Q: What does DFT-r2SCAN give for TlAuCl4 in C2/c?
A: The electronic permittivity is 4.18.

Task: estimate the DFT-r2SCAN result for BiLi3Se2Br2 in #166.
Answer: electronic permittivity 6.51

Task: estimate the DFT-r2SCAN result for glaserite-type MoTl2O4 in #164.
Answer: electronic permittivity 4.41

Task: estimate the DFT-HSE06 result for GaAlSb2 in P-4m2.
Answer: electronic permittivity 11.80, lowest optical vibration at Γ 66 cm⁻¹ and highest vibration at Γ, with the longitudinal shift 341 cm⁻¹

Task: estimate the DFT-r2SCAN result for Cu2PbCaTe3 in #62.
Answer: electronic permittivity 12.01

Q: What does DFT-r2SCAN give for Cs6HTe2F in #225?
A: The electronic permittivity is 3.82.

Q: What does DFT-r2SCAN give for B3 AlSb?
A: The electronic permittivity is 10.21, the lowest optical vibration at Γ is 314 cm⁻¹, the highest vibration at Γ, with the longitudinal shift is 334 cm⁻¹ and the polar coupling factor 1/ε∞ − 1/ε0 is 0.0112.
In the lab, it shows an electronic permittivity of 10.24.

Q: What does DFT-r2SCAN give for Lu2RbF7 in #65?
A: The electronic permittivity is 2.28, the lowest optical vibration at Γ is 70 cm⁻¹ and the highest vibration at Γ, with the longitudinal shift is 504 cm⁻¹.

Q: What does DFT-HSE06 give for Li2LaO3H in #11?
A: The electronic permittivity is 2.97, the lowest optical vibration at Γ is 91 cm⁻¹ and the highest vibration at Γ, with the longitudinal shift is 3858 cm⁻¹.

Q: What does DFT-r2SCAN give for tetragonal BiOI in P4/nmm?
A: The electronic permittivity is 6.59, the lowest optical vibration at Γ is 38 cm⁻¹, the highest vibration at Γ, with the longitudinal shift is 492 cm⁻¹ and the mean frequency of the polar vibrations is 40 cm⁻¹.

Q: What does DFT-r2SCAN give for VKBr6 in #205?
A: The electronic permittivity is 9.71.

Task: estimate the DFT-r2SCAN result for HgNa2O2 in #139.
Answer: electronic permittivity 3.45, lowest optical vibration 111 cm⁻¹, highest vibration at Γ, with the longitudinal shift 708 cm⁻¹ and frequency of Na in step with its own copies 199 cm⁻¹